DFT results

Q: What does PBEsol give for hcp molybdenum (at 6 GPa)?
A: The density of states within about 0.2 eV of the Fermi energy is 1.248 states/eV per atom and the mean Fermi velocity ⟨v$_F$⟩ is 5.314 10⁵ m/s.

Q: What does PBEsol give for NbZrO4 in P-4m2 (-1.2% biaxial strain in the (001) plane)?
A: The density of states within about 0.2 eV of the Fermi energy is 0.636 states/eV per atom, the elastic strain energy is 6.161 meV atom⁻¹ and the average in-plane stress (tensile positive) is -7.393 GPa.

Task: estimate the PBE result for MoGa$_7$ in Fm$\bar{3}$m.
Answer: density of states within about 0.2 eV of the Fermi energy 0.708 states/eV per atom

Q: What does SCAN give for BaTaO3 in Pm-3m?
A: The density of states within about 0.2 eV of the Fermi energy is 0.228 states/eV per atom.

Q: What does r2SCAN+rVV10 give for ScBN$_2$ in P$\bar{6}$m2?
A: The density of states within about 0.2 eV of the Fermi energy is 0.318 states/eV per atom and the mean Fermi velocity ⟨v$_F$⟩ is 1.914 10⁵ m/s.

Task: estimate the r²SCAN result for ZrNbN$_2$ in P4/mmm.
Answer: density of states within about 0.2 eV of the Fermi energy 0.429 states/eV per atom and mean Fermi velocity ⟨v$_F$⟩ 8.584 10⁵ m/s

Task: estimate the PBEsol result for RuIrSi$_4$ in P4/mmm (on the lattice of RuCoSi4).
Answer: density of states within about 0.2 eV of the Fermi energy 0.557 states/eV per atom

Task: estimate the PBE result for PtNi2 in I4/mmm (-0.8% uniaxial strain along [110]).
Answer: density of states within about 0.2 eV of the Fermi energy 1.576 states/eV per atom, mean Fermi velocity ⟨v$_F$⟩ 2.848 10⁵ m/s, degree of spin polarisation around E$_F$ -70.63 %, max. atomic spin moment m$_s$ 0.708 μ_B, elastic strain energy 0.489 meV atom⁻¹ and tension-positive uniaxial stress -1.365 GPa

Q: What does PBEsol give for IrPt3Si4 in Pm?
A: The density of states within about 0.2 eV of the Fermi energy is 0.238 states/eV per atom.

Q: What does LDA give for Ta2S5 in Cmmm (at 1.5 GPa)?
A: The density of states within about 0.2 eV of the Fermi energy is 0.536 states/eV per atom.

Task: estimate the PBE+D3(BJ) result for BiVS$_4$ in P2/m (+2% biaxial strain in the (100) plane).
Answer: density of states within about 0.2 eV of the Fermi energy 0.378 states/eV per atom, degree of spin polarisation around E$_F$ 42.11 %, elastic strain energy 6.752 meV atom⁻¹ and average in-plane stress (tensile positive) 2.770 GPa

Q: What does PBEsol give for rutile palladium dioxide?
A: The density of states within about 0.2 eV of the Fermi energy is 0.769 states/eV per atom.

Q: What does PBE give for GaPb$_2$BiO$_6$ in Fm$\bar{3}$m (on the lattice of ScPb2BiO6) (remark: doubtful)?
A: The density of states within about 0.2 eV of the Fermi energy is 0.140 states/eV per atom.

Task: estimate the MS2 result for triiron silicide (Fe$_3$Si) in Fm$\bar{3}$m.
Answer: density of states within about 0.2 eV of the Fermi energy 0.671 states/eV per atom, mean Fermi velocity ⟨v$_F$⟩ 1.619 10⁵ m/s, degree of spin polarisation around E$_F$ 74.64 % and max. atomic spin moment m$_s$ 2.425 μ_B
When Fe3Si (Fm-3m) is measured, the ordered moment is 2.4 μB (for Fe).

Task: estimate the vdW-DF2 result for TaWS$_2$Se$_2$ in P3m1.
Answer: density of states within about 0.2 eV of the Fermi energy 0.443 states/eV per atom

Task: estimate the PBE result for Ti$_2$CN in R$\bar{3}$m (on the lattice of Hf2CN).
Answer: density of states within about 0.2 eV of the Fermi energy 0.448 states/eV per atom, mean Fermi velocity ⟨v$_F$⟩ 4.640 10⁵ m/s, direction-averaged ω$_p$ 5.114 eV, basal-plane Drude plasma energy ħω_p 5.255 eV, Drude plasma energy ħω_p along the c axis 4.820 eV and product of resistivity and electron mean free path, averaged over directions 9.873 10⁻¹⁶ Ω m²